Simulation summary

PET-MAD-S 1.6 (machine-learned potential) run on Ga2AlNAs2 (space group P3m1) finished: shear modulus (Hill average) = 42.94 GPa, Young's modulus (Hill average) = 111.2 GPa, elastic constant C11 = 139.2 GPa, elastic constant C12 = 68.68 GPa, elastic constant C13 = 49.46 GPa, elastic constant C33 = 203.1 GPa
PBEsol run on Hg2SSe (space group P63mc) (remark: doubtful) finished: shear modulus (Hill average) = 13.51 GPa, Young's modulus (Hill average) = 37.45 GPa, elastic constant C11 = 73.11 GPa, elastic constant C12 = 50.59 GPa, elastic constant C13 = 39.83 GPa, elastic constant C33 = 86.79 GPa
PET-OMat-S (machine-learned potential) run on Co2CS (space group Pmn21) finished: shear modulus (Hill average) = 49.32 GPa, Young's modulus (Hill average) = 134.4 GPa
PBE run on RuSe2 (space group Pnnm) finished: shear modulus (Hill average) = 82.31 GPa, Young's modulus (Hill average) = 203.5 GPa
SevenNet-l3i5 (machine-learned potential) run on ZrSiC2 (space group P4/mmm) (remark: doubtful: it relaxed to a cell whose proportions differ from the given one's by over 8%) finished: shear modulus (Hill average) = 121.8 GPa, Young's modulus (Hill average) = 305.5 GPa, elastic constant C11 = 417.2 GPa, elastic constant C12 = 149.6 GPa, elastic constant C13 = 42.09 GPa, elastic constant C33 = 561.4 GPa
PET-OMat-S (machine-learned potential) run on NbRh3 (space group Pm-3m) finished: shear modulus (Hill average) = 136.0 GPa, Young's modulus (Hill average) = 343.1 GPa, elastic constant C11 = 367.1 GPa, elastic constant C12 = 176.3 GPa, elastic constant C44 = 172.5 GPa, Poisson's ratio (Hill average) = 0.262
SevenNet-0 (machine-learned potential) run on Sn3Ge4Se4Te3 (space group R3m) finished: shear modulus (Hill average) = 15.30 GPa, Young's modulus (Hill average) = 39.93 GPa, elastic constant C11 = 72.15 GPa, elastic constant C12 = 25.08 GPa, elastic constant C13 = 23.47 GPa, elastic constant C33 = 36.52 GPa
PET-OMAD-S+D3(BJ) (machine-learned potential) run on TiGeSiN4 (space group Pm) finished: shear modulus (Hill average) = 50.30 GPa, Young's modulus (Hill average) = 130.7 GPa, Poisson's ratio (Hill average) = 0.300, longitudinal speed of sound in a polycrystal = 6.544 km/s, transverse speed of sound in a polycrystal = 3.501 km/s, elastic Debye temperature = 510.9 K
PET-OMat-S (machine-learned potential) run on PbCaVO4 (space group I4mm) finished: shear modulus (Hill average) = 39.72 GPa, Young's modulus (Hill average) = 106.9 GPa, elastic constant C11 = 174.8 GPa, elastic constant C12 = 53.65 GPa, elastic constant C13 = 104.1 GPa, elastic constant C33 = 194.7 GPa
PBE run on ScCuTe2 (space group P3m1) finished: shear modulus (Hill average) = 23.16 GPa, Young's modulus (Hill average) = 60.91 GPa, elastic constant C11 = 90.92 GPa, elastic constant C12 = 40.69 GPa, elastic constant C13 = 36.90 GPa
MACE-MPA-0 (machine-learned potential) run on W2MoSi6 (space group C222) finished: shear modulus (Hill average) = 187.4 GPa, Young's modulus (Hill average) = 466.1 GPa, Poisson's ratio (Hill average) = 0.244, longitudinal speed of sound in a polycrystal = 7.974 km/s, transverse speed of sound in a polycrystal = 4.642 km/s, elastic Debye temperature = 645.3 K
PET-OMAD-S+D3(BJ) (machine-learned potential) run on Ga2AlN3 (space group I-4m2) finished: shear modulus (Hill average) = 103.9 GPa, Young's modulus (Hill average) = 264.3 GPa, elastic constant C11 = 362.3 GPa, elastic constant C12 = 65.37 GPa, elastic constant C13 = 152.4 GPa, elastic constant C33 = 272.1 GPa
SevenNet-l3i5 (machine-learned potential) run on Pb2SnTiO6 (space group Pmm2) finished: shear modulus (Hill average) = 25.06 GPa, Young's modulus (Hill average) = 66.37 GPa, Poisson's ratio (Hill average) = 0.324, longitudinal speed of sound in a polycrystal = 3.578 km/s, transverse speed of sound in a polycrystal = 1.825 km/s, elastic Debye temperature = 247.2 K
PET-OMat-S+D3(BJ) (machine-learned potential) run on pyrite-type HInO2 finished: shear modulus (Hill average) = 64.34 GPa, Young's modulus (Hill average) = 169.8 GPa, elastic constant C11 = 239.5 GPa, elastic constant C12 = 115.7 GPa, elastic constant C44 = 66.03 GPa, Poisson's ratio (Hill average) = 0.320
PBEsol run on cubic SrSnO3 finished: shear modulus (Hill average) = 89.52 GPa, Young's modulus (Hill average) = 220.0 GPa, elastic constant C11 = 270.9 GPa, elastic constant C12 = 67.52 GPa, elastic constant C44 = 82.23 GPa
PET-OMat-S (machine-learned potential) run on Ta2NbP3 (space group P-6) finished: shear modulus (Hill average) = 36.54 GPa, Young's modulus (Hill average) = 101.7 GPa, elastic constant C11 = 180.2 GPa, elastic constant C12 = 153.8 GPa, elastic constant C13 = 116.0 GPa, elastic constant C33 = 275.5 GPa
PBEsol run on LiCdN (space group P21/c) finished: shear modulus (Hill average) = 32.20 GPa, Young's modulus (Hill average) = 83.95 GPa, highest zone-centre vibration of the computed cell = 533.0 cm⁻¹, Poisson's ratio (Hill average) = 0.304, longitudinal speed of sound in a polycrystal = 4.544 km/s, transverse speed of sound in a polycrystal = 2.413 km/s
PET-OMat-S (machine-learned potential) run on TaNbMo2 (space group Imm2) finished: shear modulus (Hill average) = 71.50 GPa, Young's modulus (Hill average) = 193.3 GPa, Poisson's ratio (Hill average) = 0.352, longitudinal speed of sound in a polycrystal = 5.235 km/s, transverse speed of sound in a polycrystal = 2.501 km/s, elastic Debye temperature = 326.2 K
PET-OMat-S+D3(BJ) (machine-learned potential) run on Ge5SiN8 (space group R-3m) finished: shear modulus (Hill average) = 186.5 GPa, Young's modulus (Hill average) = 439.2 GPa, elastic constant C11 = 514.7 GPa, elastic constant C12 = 114.7 GPa, elastic constant C13 = 54.45 GPa, elastic constant C33 = 566.3 GPa
SevenNet-l3i5 (machine-learned potential) run on Cd4SnSiO8 (space group F-43m) finished: shear modulus (Hill average) = 32.48 GPa, Young's modulus (Hill average) = 90.05 GPa, elastic constant C11 = 167.6 GPa, elastic constant C12 = 113.9 GPa, elastic constant C44 = 36.89 GPa, Poisson's ratio (Hill average) = 0.386
MACE-MPA-0 (machine-learned potential) run on CaFe2Se4 (space group I41/amd) (remark: doubtful: it relaxed to a cell whose proportions differ from the given one's by over 8%) finished: shear modulus (Hill average) = 13.92 GPa, Young's modulus (Hill average) = 38.45 GPa, Poisson's ratio (Hill average) = 0.381, longitudinal speed of sound in a polycrystal = 3.808 km/s, transverse speed of sound in a polycrystal = 1.670 km/s, elastic Debye temperature = 199.7 K
EAM (force field) run on CuCoNi (space group I4mm) finished: shear modulus (Hill average) = 70.79 GPa, Young's modulus (Hill average) = 184.6 GPa, elastic constant C11 = 278.9 GPa, elastic constant C12 = 64.75 GPa, elastic constant C13 = 129.8 GPa, elastic constant C33 = 207.6 GPa
PET-MAD-S 1.6 (machine-learned potential) run on InSb-I finished: shear modulus (Hill average) = 21.38 GPa, Young's modulus (Hill average) = 55.28 GPa, elastic constant C11 = 62.62 GPa, elastic constant C12 = 35.39 GPa, elastic constant C44 = 28.94 GPa, Poisson's ratio (Hill average) = 0.293 [experiment: shear modulus = 24.2 GPa (zincblende, isotropic polycrystal average), Young's modulus = 61.9 GPa (zincblende, isotropic polycrystal average), C11 = 66.7 GPa (cubic, single crystal), C12 = 35.31 GPa, C44 = 30 GPa (single crystal), Poisson's ratio = 0.298 (isotropic average of measured elastic constants)]
GFN1-xTB (tight binding) run on FeSi-type CoSi finished: shear modulus (Hill average) = 73.94 GPa, Young's modulus (Hill average) = 196.8 GPa, elastic constant C11 = 315.9 GPa, elastic constant C12 = 133.8 GPa, elastic constant C44 = 64.30 GPa [experiment: C11 = 354.3 GPa (single crystal, 6.5 K, sound velocities), C12 = 131.3 GPa (single crystal, 300 K), C44 = 118.5 GPa (single crystal, 6.5 K, sound velocities)]
PET-MAD-S 1.6 (machine-learned potential) run on Pb2GeGa5 (space group P3m1) finished: shear modulus (Hill average) = 15.30 GPa, Young's modulus (Hill average) = 41.60 GPa, elastic constant C11 = 72.31 GPa, elastic constant C12 = 39.44 GPa, elastic constant C13 = 32.98 GPa, elastic constant C33 = 89.51 GPa
PET-OMAD-S (machine-learned potential) run on In2Ga3Al3N8 (space group Pm) finished: shear modulus (Hill average) = 85.68 GPa, Young's modulus (Hill average) = 220.3 GPa
MACE-MPA-0 (machine-learned potential) run on Ba3ZrHf2O9 (space group P4/mmm) finished: shear modulus (Hill average) = 92.83 GPa, Young's modulus (Hill average) = 232.4 GPa, Poisson's ratio (Hill average) = 0.252, longitudinal speed of sound in a polycrystal = 6.156 km/s, transverse speed of sound in a polycrystal = 3.546 km/s, elastic Debye temperature = 474.7 K
PBE run on Mg7Ta (space group Fm-3m) finished: shear modulus (Hill average) = 29.66 GPa, Young's modulus (Hill average) = 74.90 GPa, elastic constant C11 = 71.61 GPa, elastic constant C12 = 43.04 GPa, elastic constant C44 = 48.16 GPa
PBE run on zinc-blende GaN (space group F-43m) finished: shear modulus (Hill average) = 102.0 GPa, Young's modulus (Hill average) = 255.6 GPa, elastic constant C11 = 253.4 GPa, elastic constant C12 = 131.5 GPa, elastic constant C44 = 144.1 GPa [experiment: C11 = 285 GPa (4.7 K, picosecond acoustics); GaN (F-43m): Young's modulus = 293 GPa (film, Berkovich nanoindentation), C12 = 149 GPa (film, 515 nm, 295 K, surface Brillouin scattering), C44 = 157.7 GPa (film, 515 nm, 295 K, surface Brillouin scattering); GaN (P63mc): shear modulus = 123 GPa (isotropic average of measured elastic constants)]
MACE-MPA-0 (machine-learned potential) run on Ti3Ta3Al2C4 (space group P3m1) finished: shear modulus (Hill average) = 135.0 GPa, Young's modulus (Hill average) = 333.1 GPa, elastic constant C11 = 396.9 GPa, elastic constant C12 = 122.1 GPa, elastic constant C13 = 122.3 GPa, elastic constant C33 = 350.2 GPa
vdW-DF-cx run on Cu2ZnTiS4 (space group I-42m) finished: shear modulus (Hill average) = 17.02 GPa, Young's modulus (Hill average) = 47.94 GPa, elastic constant C11 = 106.2 GPa, elastic constant C12 = 85.48 GPa, elastic constant C13 = 76.68 GPa
PBE run on PbSiO4 (space group F-43m) finished: shear modulus (Hill average) = 6.20 GPa, Young's modulus (Hill average) = 18.14 GPa, elastic constant C11 = 88.12 GPa, elastic constant C12 = 79.65 GPa, elastic constant C44 = 8.00 GPa, Poisson's ratio (Hill average) = 0.463